1. CoPd4Pt (C2/m): r2SCAN meta-GGA magnetic polarization J 0.52 T, spin polarization at E_F -63 %
2. Ni4Pt5Zn (P4/mmm): r2SCAN meta-GGA magnetic polarization J 0.45 T, spin polarization at E_F -58 %
3. CrIrSbO6 (P42nm): r2SCAN+U magnetic polarization J 0.24 T
4. Mn2VGa (P4/mmm): r2SCAN meta-GGA magnetic polarization J 0.91 T, spin polarization at E_F 12 %; vs experiment: Mn2VGa (Fm-3m): saturation moment per atom 0.45 μB (polycrystal, 5 K, SQUID VSM magnetisation)
5. NiCu3 (Cmmm): r2SCAN meta-GGA magnetic polarization J 0.087 T, spin polarization at E_F -21 %
6. V2CrMn (Fm-3m): r2SCAN meta-GGA magnetic polarization J 0.14 T, spin polarization at E_F -60 %
7. C12H14CoN4O4S2 (P-1): r2SCAN+rVV10 magnetic polarization J 0.089 T
8. Ba2FeOsO6 (R-3m): r2SCAN+U magnetic polarization J 0.17 T
9. C15 ScFe2: r2SCAN meta-GGA magnetic polarization J 0.89 T, spin polarization at E_F -30 %; vs experiment: ScFe2 (P63/mmc): saturation moment per atom 0.7733 μB (powder, 4 K, magnetometry)
10. Bi2MnInO6 (P1): r2SCAN+U magnetic polarization J 0.34 T
11. Na4CeSc3Se8 (R-3m): r2SCAN meta-GGA magnetic polarization J 0.030 T
12. SnNbF6 (C2/m): r2SCAN meta-GGA magnetic polarization J 0.078 T